[LDA] CuAlSiSe4 (I-4), -3% biaxial strain in the (001) plane: cell volume per atom = 21.3 Å³ per atom
[rev-vdW-DF2] Ru2FeSn (Fm-3m): cell volume per atom = 14.8 Å³ per atom [lab value: volume = 14.91 Å³/atom (diffraction)]
[PBE] TiHfGe2Si2 (C2), uniaxially strained by +0.8% along [001]: cell volume per atom = 16.2 Å³ per atom
[CHGNet 0.3.0+D3(BJ) (machine-learned potential)] CdI2-type MgI2: cell volume per atom = 33.2 Å³ per atom [lab value: volume = 34.18 Å³/atom (150 K, diffraction)]